Simulation summary

NbOBr2 (P-1), ultrathin sheet, 2-layer stack | DFT-LDA | electron effective mass m* 0.63 m0
Ir3Rh (I4/mmm), (100) slab, 7.6 Å thick film | HSE06 hybrid DFT | calculated bandgap energy 0.00 eV
Rb5Au3O2 (Pbam) | HSE06 hybrid DFT | V/N 31.0 Å³ per atom; vs measured: volume 29.92 Å³/atom (diffraction)
2Ha-TaSe2, magnesium on the tantalum site, substituted fraction x = 1/8 | rVV10 (remark: doubtful: the cell may not be fully relaxed) | substitution energy E_sub 1.19 eV
Nb3VTe8, ultrathin sheet | DFT-LDA (remark: not the ground state) | mean density of states in a window of roughly ±0.4 eV centred on E_F 0.637 states/eV per atom | spin polarisation near the Fermi level 0.72 % | highest spin magnetic moment among all atomic sites 1.291 μB
ordered Mg0.2Hg0.8S0.2Te0.8 (I-4m2), (100) slab, 4.5 Å thick film | PBEsol+D3 | EA 4.10 eV
ordered AlP0.5Sb0.5 (Fdd2) | DFT (PBEsol) (remark: doubtful) | electron effective mass m* 0.32 m0
beta-cristobalite-type GeO2 (I-42d), (110) slab, 9.0 Å thick film | r2SCAN meta-GGA | mean nearest-neighbour distance 1.716 Å | film thickness (nucleus to nucleus) 8.626 Å | shortest interatomic distance 1.627 Å
BaAuZnIn (R3m) | AM05 | mean density of states in a window of roughly ±0.4 eV centred on E_F 0.654 states/eV per atom
Nb4O5 (P42/nmc), (001) surface, 4.8 Å film | DFT (PBEsol) | E_vac − E_F 4.05 eV
MgNi4O8 (R-3m), nitrogen on the oxygen site (3-fold site), substituted fraction x = 1/16 | HSE06 hybrid DFT (remark: not the ground state) | calculated gap between the highest occupied and lowest unoccupied levels 0.928 eV | total spin magnetic moment of the cell 5 μB | highest spin magnetic moment among all atomic sites 1.719 μB
L12 TaRh3 (Pm-3m), (111) surface, 13.3 Å film | optPBE-vdW | E_vac − E_F 5.14 eV
Co3NiO8 (R-3m), sheet, 1 layer | HSE06 hybrid DFT (remark: doubtful: it includes the strain energy of another functional's geometry) | formation energy from the elements -0.82 eV per atom
CaNiGe (P4/nmm), (100) slab, 6.2 Å thick film | SCAN+rVV10 | calculated bandgap energy 0.00 eV
Mg2Y2Cu (Ibam), (010) slab, 13.5 Å thick film | HSE12 (remark: doubtful: it includes the strain energy of another functional's geometry) | surface energy σ 1.07 J/m²
SiC (P3m1), rhodium on the silicon site (site 5 of 5), substituted fraction x = 1/20 | HSE06 hybrid DFT (remark: doubtful: it includes the strain energy of another functional's geometry) | substitution energy E_sub 4.28 eV